Computed values

At the LDA level, the (100) facet of monoclinic AgIBr2 in #12 (t_film = 7.4 Å) shows an ionization potential of 5.8 eV.
According to N12, the (110) surface of CsPdBr3 in C2/c (19.0 Å film) has an ionization potential of 4.9 eV.
According to HSEsol, a neutral I-on-V antisite in a sheet of MgVI4 (36-atom cell) has an ionization potential of 5.9 eV.
At the HSE06+D3 level, a nanosheet of rhombohedral TiSnPtS6 in #146 (4L) (remark: doubtful: the cells may differ in a second way, such as a distortion that only some of them made, so their differences needn't come from the stated change) shows an ionization potential of 7.0 eV.
At the r2SCAN level, the (100) facet of orthorhombic WTiO4 in #18 (t_film = 9.3 Å) shows an ionization potential of 5.5 eV.
According to vdW-DF2, the (001) facet of lisiguangite (CuPtBiS3) (t_film = 6.2 Å) has an ionization potential of 5.4 eV.
At the LDA level, the (10-11) facet of trigonal CaZn2P2 in #164 (t_film = 12.3 Å) shows an ionization potential of 5.0 eV. Measurements on CaZn2P2 (P-3m1) find an ionisation energy of 5 eV (powder, photoelectron yield spectroscopy).
According to LDA, a neutral Se-on-Te antisite (site 1 of 3) in a sheet of InGa5Te3Se3 (36-atom cell) has an ionization potential of 5.4 eV.